Computed values

Compound, Symmetry, Case, Functional, Result, measured
TaHfC₂, R3̄m, -, PBEsol, lowest q = 0 optical phonon frequency ν_opt (minus sign if imaginary) 128.2 cm⁻¹, -
LuYO₃, P2₁/m, -, PBEsol, lowest q = 0 optical phonon frequency ν_opt (minus sign if imaginary) 91.03 cm⁻¹; average high-frequency dielectric constant 4.439; long-wavelength index of refraction (isotropic average) 2.107, -
sodium lanthanum titanate (NaLaTi₂O₆), P4/mmm, -, LDA, a-axis lattice constant 3.818 Å; c-axis length 7.737 Å; calculated density 5.206 g/cm^3; mean NN distance 2.060 Å, -
La2YScO6, P4/mmm, at 3 GPa, LAK, theoretical band gap 2.34 eV, -
alpha-lithium gallium oxide, R3̄m, -, GW (G0W0@PBE), theoretical band gap 6.13 eV, "LiGaO2 (Pna21): band gap = 5.6 eV (powder, optical band gap)"
PbGe2C, R3m, -, MACE-MPA-0 (machine-learned potential), shear modulus (VRH average) 23.41 GPa; Hill-averaged Young's modulus 61.57 GPa; elastic modulus C11 91.28 GPa; elastic modulus C12 43.64 GPa; elastic modulus C13 32.31 GPa; elastic modulus C33 99.57 GPa, -
BFN (Ba₂FeNbO₆), P4/mmm, ε_biax = +1.6% in the (110) plane, CHGNet 0.3.0 (machine-learned potential), atomic volume 14.3 Å3/atom, -
ordered Nb₀.₂₅Ta₀.₇₅Si, Pmm2, -, PBE, atomic volume 16.1 Å3/atom, -
Hf₂PbBaO₆, P4/mmm, -, PBE, atomic volume 14.6 Å3/atom, -
Be₂RbBO₃F₂, R32, -, PBE, static εr 5.2, -
PrLaCl₆, P6̄, ε_biax = +1.6% in the (0001) plane, PBEsol, magnetization M 0.25 μB/atom, -
MoSb, P6̄m2, -, PBE, calculated density 9.052 g/cm^3; mean NN distance 2.741 Å; a-axis lattice constant 3.577 Å; c-axis length 3.604 Å; average distance from the Sb site to its 6 nearest neighbors 2.741 Å, -